Calculated properties

Compound	Space group	Case	lab value	Theory	Remark	Calculated band gap [eV]
SrTiO$_3$	Amm2	uniaxial [100] strain of +1.6%	unstrained SrTiO3 (perovskite, Pm-3m): band gap 3.3 eV	GW (G₀W₀@PBE)	doubtful: the cell may not be fully relaxed	3.30